Pt3In7 (Im-3m): calculated and measured properties

Volume
- calculated, LDA: 20.6 Å³/atom
- calculated, PET-OMAD-S (machine-learned potential): 21.07 Å³/atom
- calculated, r2SCAN: 21.48 Å³/atom
- calculated, PBEsol: 21.08 Å³/atom
- calculated, MACE-MPA-0 (machine-learned potential): 22.05 Å³/atom
- calculated, PBE: 22.18 Å³/atom
- calculated, SevenNet-0 (machine-learned potential): 22.2 Å³/atom
- lab: 20.95 Å³/atom (293 K, diffraction)

Lattice constant a
- calculated, PBEsol: 9.448 Å
- calculated, LDA: 9.376 Å
- calculated, r2SCAN: 9.516 Å
- lab: 9.432 Å (Ir3Ge7 type)